At the PBEsol level, NaBSe$_{2}$ (space group I-42d, no. 122) shows a volume per atom of 19.4 Å3/atom. According to HSE06, In$_{5}$Ga$_{3}$As$_{8}$ (space group C2/m, no. 12) has a volume per atom of 21.4 Å3/atom. According to r2SCAN, NaBaP (space group F-43m) has a volume per atom of 32.8 Å3/atom. Experimentally, NaBaP (P-62m) has a volume of 28.37 Å³/atom (diffraction). At the PBEsol level, silver metasilicate (Ag$_{2}$SiO$_{3}$) (space group P2$_{1}$2$_{1}$2$_{1}$, no. 19) ((001) in-plane biaxial strain of +0.75%) shows a volume per atom of 13.2 Å3/atom. In experiments on unstrained Ag2SiO3 (P212121), the volume is 13.35 Å³/atom (diffraction). According to HSE06+D3(BJ), C$_{14}$H$_{8}$Se$_{2}$ (space group P2$_{1}$/c, no. 14) has a volume per atom of 11.4 Å3/atom. Measurements on it find a volume of 12.07 Å³/atom (298 K, diffraction). According to r2SCAN, HfTi$_{5}$Sn$_{2}$O (space group Cm, no. 8) has a volume per atom of 16.6 Å3/atom. According to r2SCAN, TlVF$_{8}$ (space group Amm2, no. 38) (-1% [001] uniaxial strain) has a volume per atom of 13.3 Å3/atom. At the MACE-MPA-0 (machine-learned potential) level, Nb$_{6}$MoRh (space group Pmmm, no. 47) shows a volume per atom of 17.3 Å3/atom. According to r2SCAN, mercury tungstate (HgWO$_{4}$) (space group Cmcm, no. 63) has a volume per atom of 13.6 Å3/atom. As measured, HgWO4 (C2/c) has a volume of 13.47 Å³/atom (295 K, diffraction). At the r2SCAN level, Mg$_{2}$OS (space group I-42d, no. 122) shows a volume per atom of 16.3 Å3/atom. According to r2SCAN+D3(BJ)-ATM, C$_{17}$H$_{15}$AsO$_{4}$ (space group P1, no. 1) has a volume per atom of 9.6 Å3/atom. At the r2SCAN level, Co$_{3}$GaC (space group Pm-3m, no. 221) shows a volume per atom of 10.1 Å3/atom. At the HSE06+D3(BJ) level, B4NP2As (space group Pmm2) (at 1 GPa) shows a volume per atom of 13.5 Å3/atom. At the LDA level, copper aluminum diselenide (CuAlSe$_{2}$) (space group P6$_{3}$/mmc, no. 194) shows a volume per atom of 21.1 Å3/atom. In the lab, CuAlSe2 (I-42d) shows a volume of 21.54 Å³/atom (diffraction). At the HSE06 level, Na2UF8 (space group #139) ((001) biaxial strain, ε = +3.6%) shows a volume per atom of 15.9 Å3/atom. According to r2SCAN, Zn$_{7}$S$_{5}$SeTe (space group R3m, no. 160) (+1.5% [0001] uniaxial strain) has a volume per atom of 21.4 Å3/atom.